Simulation summary

| Formula | Space group | System | Theory | Remark | Result | measured |
|---|---|---|---|---|---|---|
| HfZr2CN2 | P3m1, #156 | - | PET-OMAD-S (machine-learned potential) | - | bulk modulus K 233 GPa | - |
| TiSi2C3 | P3m1, #156 | -4.5% equibiaxial strain in (0001), other strain components zero | PW91 | - | computed smallest direct gap 0.980 eV | - |
| TaNbN2 | P4/mmm | - | r²SCAN | doubtful | D(E) averaged from about 0.2 eV below to about 0.2 eV above EF 0.464 states/eV per atom | - |
| MnFeNi6 | Fm-3m | - | PBE | - | net magnetic moment μ 1.23 μB/atom | - |
| Ca3NCl3 | Pm-3m, #221 | at a pressure of 0.5 GPa | PET-MAD-S 1.6+D3(BJ) (machine-learned potential) | - | atomic volume 21.6 A^3/atom | - |
| La2SiGeO7 | Cm | - | mBJ | - | computed smallest direct gap 5.038 eV | - |
| Na2MnSnO4 | Pmn21 | - | PBE+U | - | largest local magnetic moment (spin contribution) 4.570 μB | - |
| KNbO3 | Amm2, #38 | - | PBEsol | doubtful: the cell may not be fully relaxed | lowest q = 0 optical phonon frequency ν_opt (minus sign if imaginary) -52.89 cm^-1; mean electronic dielectric constant ε∞ 5.585; direction-averaged n(0) 2.363 | electronic permittivity 4.69, refractive index 2.2 (single crystal, at 633 nm) |
| Y3Si6N11 | P4bm, #100 | -2.25% biaxial strain parallel to (110) | PBEsol | - | out-of-plane strain normal to (110) 0.776 % | - |
| rock-salt PbTe | - | - | PBE0 | - | computed energy gap 1.60 eV | band gap 0.29 eV (NaCl type, at L) |
| CoNiGeSi | Pmm2, #25 | -3% biaxial strain parallel to (100) | rev-vdW-DF2 | doubtful: it relaxed to a cell whose proportions differ from the given one's by over 8% | D(E) averaged from about 0.2 eV below to about 0.2 eV above EF 0.580 states/eV per atom; avg. Fermi velocity vF 2.964 10⁵ m/s; energy difference ΔE with respect to the unstrained lattice 12.14 meV atom⁻¹; average of the two in-plane principal stresses (tension taken as positive) -5.456 GPa | - |
| Al2CoCu | P4/mmm, #123 | in the unit cell of Ti2CoCu | PBE | - | D(E) averaged from about 0.2 eV below to about 0.2 eV above EF 0.347 states/eV per atom; avg. Fermi velocity vF 6.094 10⁵ m/s; spin polarisation in the vicinity of the Fermi level 2.92 %; largest local magnetic moment (spin contribution) 0.578 μB | - |
| Ti3AlB | Pm-3m, #221 | uniaxial strain ε = -1.2% along [110] | revPBE | - | D(E) averaged from about 0.2 eV below to about 0.2 eV above EF 0.608 states/eV per atom | - |
| Cd4SSeTe2 | Pm, #6 | - | Stillinger-Weber (force field) | - | lowest q = 0 optical phonon frequency ν_opt (minus sign if imaginary) 57.94 cm^-1 | - |
| SrPbTi2O6 | P4/mmm, #123 | -3% biaxial strain parallel to (001) | PBEsol | - | hole effective mass (harmonic mean over directions) 0.686 m_0; energy difference ΔE with respect to the unstrained lattice 28.36 meV atom⁻¹; average of the two in-plane principal stresses (tension taken as positive) -13.12 GPa | - |
| TiSn3S4Se4 | C2/m, #12 | - | PBEsol | - | D(E) averaged from about 0.4 eV below to about 0.4 eV above EF 0.318 states/eV per atom | - |
| TiMoS2Te2 | P-6m2, #187 | +1.5% equibiaxial strain in (0001), other strain components zero | PBE+D3(BJ) | - | net magnetic moment μ 0.04 μB/atom | - |
| SrPbZr2O6 | Pmm2, #25 | -0.8% biaxial strain parallel to (010) | GW (G0W0 from PBEsol) | - | computed energy gap 4.36 eV | - |
| chalcopyrite CuGaSe2 | - | uniaxial strain ε = +2% along [110] | PBEsol | - | atomic volume 21.7 A^3/atom | unstrained CuGaSe2 (I-42d): volume 21.76 Å³/atom (293 K, diffraction) |
| ordered In0.4Ga0.6P | R3m, #160 | - | PET-OMat-S+D3(BJ) (machine-learned potential) | - | formation enthalpy -0.28 eV per atom | - |
| In2GaAlS6 | P-6m2 | at 1 GPa | PBE0@PBE | - | computed smallest direct gap 2.102 eV | - |
| TaTiN2 | P-6, #174 | - | rev-vdW-DF2 | - | computed energy gap 0.00 eV | - |
| ZrGeO4 | Cmmm | - | MACE-MPA-0 (machine-learned potential) | - | Voigt–Reuss–Hill shear modulus 96.35 GPa; VRH Young's modulus 248.4 GPa; Poisson's ratio from the Hill-averaged bulk and shear moduli 0.289; vL (polycrystal) 7.707 km/s; polycrystalline shear wave velocity 4.198 km/s; elastic Debye temperature θD 617.0 K | - |
| Cd | I4/mmm, #139 | - | PET-MAD-S 1.6 (machine-learned potential) | - | atomic volume 22.3 A^3/atom | Cd (P63/mmc): volume 21.59 Å³/atom (diffraction) |